First-principles data

- gamma-gallium selenide, ε_biax = +2% in the (0001) plane: optB88-vdW volume 26.6 Å³/atom; vs experimental value: unstrained GaSe (P63/mmc): volume 24.24 Å³/atom (diffraction)